We ran r2SCAN+rVV10 on vacancy-ordered double perovskite cesium hexachlorotechnetate(IV) and found that its density is 3.65 g/cm³, its energy above competing phases is -177 meV/atom and its cohesive energy is 3.58 eV/atom.
When Te3SeO8 in P-1, no. 2 is calculated with DD-r2SCANH with spin-orbit coupling, the excess of the least direct gap over the band gap by DD-r2SCANH is 0.04 eV.
When CuNb2BS2 in R3m, no. 160 (spin-restricted) is calculated with PBE, the density is 5.96 g/cm³, the cohesive energy is 5.70 eV/atom and the states at Fermi level is 0.13 per eV per atom.
We ran HSE06 on BaBe2O3 in P6/mmm, no. 191 and found that its formation energy is -2.68 eV/atom.
We ran r2SCAN+rVV10 on CsCd2Se3 in P41212 and found that its mass that the first step takes up as O2 is 6.9 %.
When LaMg2Ni7B2 in R-3m, no. 166 is calculated with r²SCAN, the bulk modulus is 129 GPa.
We ran r2SCAN+D4 on (C2HN3Cl2)(Cl2) in P-1, no. 2 and found that its volume is 17.4 Å³/atom.
When Na2ZrSiO5 in P4/nmm, no. 129 is calculated with r²SCAN, the volume is 12.6 Å³/atom. Measurements on Na2ZrSiO5 (P21/c) find a volume of 12.52 Å³/atom (diffraction).
When Ag2O3 in Fdd2 is calculated with r2SCAN+rVV10, the net magnetic moment is 0.00 μB/atom.
When Tl2Ca(CO3)2 in P-6m2 is calculated with optB86b-vdW, the density is 4.41 g/cm³ and the energy above competing phases is 69 meV/atom.
We ran r2SCAN+U on ZnNi2O4 in I41/a, no. 88 and found that its largest atomic moment is 1.00 μB, its magnetisation is 0.34 T and its lead of parallel spins over the best other order is 8 meV per magnetic atom.
We ran r2SCAN+U fit to orders on Cr2O(PO4) in C2/c, no. 15 (transition: Néel) and found that its mean-field Néel temperature by the fit to orders is 399 K, its Curie-Weiss temperature by the fit to orders is -378 K, its magnon bandwidth by the fit to orders is 61 meV and its magnon speed by the fit to orders is 16.2 km/s.